Ga4Al2BP7 [R3m, #160], neutral B-on-P antisite defect (site 1 of 7), periodic cell with 56 atoms by GGA-PBEsol → calculated largest energy gap near the Fermi level 0.408 eV, calculated energy of the lowest unoccupied state relative to the highest occupied state 0.000 eV
K2NaAg3C6N6 [P-31m, #162], B-for-C substitution, 1 out of 12 by HSE → calculated largest energy gap near the Fermi level 2.463 eV, calculated energy of the lowest unoccupied state relative to the highest occupied state 1.151 eV, total spin magnetic moment of the cell 1 Bohr magnetons, maximum atom-resolved spin moment 0.103 Bohr magnetons
ordered Cs1.5Li1.5As [R-3m, #166] by DSH → calculated largest energy gap near the Fermi level 2.156 eV, calculated energy of the lowest unoccupied state relative to the highest occupied state 2.156 eV
wolframite-type ZnWO4, Fe-for-W substitution, 1 out of 4 by r²SCANh (remark: doubtful: the cell isn't fully relaxed) → calculated largest energy gap near the Fermi level 1.510 eV, total spin magnetic moment of the cell 2 Bohr magnetons, maximum atom-resolved spin moment 2.118 Bohr magnetons
Cu2NiSnO4 [P2/m, #10], neutral vacant Ni site, periodic cell with 32 atoms by N12 → calculated largest energy gap near the Fermi level 0.224 eV, calculated energy of the lowest unoccupied state relative to the highest occupied state 0.000 eV
SnSe5 [C2/m, #12], Si-for-Sn substitution, 1 out of 6 by r²SCAN+D3(BJ) → calculated largest energy gap near the Fermi level 0.541 eV, calculated energy of the lowest unoccupied state relative to the highest occupied state 0.541 eV
InGa2Al3Sb6 [Cm] by HSE → calculated largest energy gap near the Fermi level 1.039 eV, calculated energy of the lowest unoccupied state relative to the highest occupied state 1.039 eV
Cd6HgSeTe6 [R3m, #160], Br-for-Te substitution (site 4 of 6), 1 out of 18 by MS-PBEl → calculated largest energy gap near the Fermi level 0.313 eV, calculated energy of the lowest unoccupied state relative to the highest occupied state 0.000 eV
Sc5AlN6 [Pmmm, #47], neutral O in an interstitial position, periodic cell with 48 atoms by mBEEF → calculated largest energy gap near the Fermi level 0.784 eV, calculated energy of the lowest unoccupied state relative to the highest occupied state 0.784 eV
Be3ZnO4 [I-42m, #121], Hg-for-Zn substitution, 1 out of 4 by B3PW91 → calculated largest energy gap near the Fermi level 4.833 eV, calculated energy of the lowest unoccupied state relative to the highest occupied state 4.833 eV
hexagonal LaBr3 [P63/m] by HSE12s → calculated largest energy gap near the Fermi level 4.682 eV, calculated energy of the lowest unoccupied state relative to the highest occupied state 4.682 eV; vs lab value: band gap 5.9 eV
Hg3Te2Cl2 [I213, #199] by r²SCAN+D4 → calculated largest energy gap near the Fermi level 2.256 eV, calculated energy of the lowest unoccupied state relative to the highest occupied state 2.256 eV; vs lab value: band gap 3.0 eV
InS [Pnnm, #58], Te-for-In substitution, 1 out of 16 by HSE → calculated largest energy gap near the Fermi level 1.358 eV, calculated energy of the lowest unoccupied state relative to the highest occupied state 0.000 eV; vs lab value: undoped InS (orthorhombic, Pnnm): band gap 2.07 eV (4.2 K)
Sc2GaAl3N6 [P3m1, #156], As-for-N substitution (site 5 of 6), 1 out of 24 by HSE → calculated largest energy gap near the Fermi level 1.214 eV, calculated energy of the lowest unoccupied state relative to the highest occupied state 1.214 eV
Cs3PoSe [P-6, #174], Sb-for-Po substitution (site 2 of 2), 1 out of 6 by PBE0 (remark: doubtful) → calculated largest energy gap near the Fermi level 1.717 eV
Y2Si2O7 [P21/m, #11] by revPBE0 → calculated largest energy gap near the Fermi level 7.966 eV, calculated energy of the lowest unoccupied state relative to the highest occupied state 7.966 eV
ordered Hf0.5Ti0.5GeO4 [Pmmm, #47] by BLYP → calculated largest energy gap near the Fermi level 1.220 eV, calculated energy of the lowest unoccupied state relative to the highest occupied state 1.220 eV
CsNaMg2Sb2 [P4mm], neutral Na vacancy, 24-atom cell by r²SCAN → calculated largest energy gap near the Fermi level 1.357 eV, calculated energy of the lowest unoccupied state relative to the highest occupied state 0.000 eV
SnSSe [R3m, #160] by GGA-PBEsol → calculated largest energy gap near the Fermi level 0.451 eV, calculated energy of the lowest unoccupied state relative to the highest occupied state 0.451 eV; vs lab value: SnSSe (alloy, P-3m1): band gap 1.59 eV (nanostructure, diffuse reflectance)
Cd6S4SeTe [R3], neutral Cd vacancy (next to 4 S), 24-atom cell by DSH → calculated largest energy gap near the Fermi level 1.726 eV, calculated energy of the lowest unoccupied state relative to the highest occupied state 0.000 eV
ordered Cd0.6Zn0.4S [Cm, #8], Ga-for-Cd substitution (site 2 of 3), 1 out of 9 by EV93 → calculated largest energy gap near the Fermi level 1.747 eV, calculated energy of the lowest unoccupied state relative to the highest occupied state 0.000 eV
ordered In0.25Ga0.5Al0.25As [I-42m, #121] by HSE → calculated largest energy gap near the Fermi level 1.318 eV, calculated energy of the lowest unoccupied state relative to the highest occupied state 1.318 eV
InAl5As6 [C2, #5] by HISS → calculated largest energy gap near the Fermi level 2.372 eV, calculated energy of the lowest unoccupied state relative to the highest occupied state 2.372 eV
SnPtS4 [P3m1], neutral Sn-on-Pt antisite, 24-atom cell by HSE06@PBE → calculated largest energy gap near the Fermi level 1.400 eV, calculated energy of the lowest unoccupied state relative to the highest occupied state 1.400 eV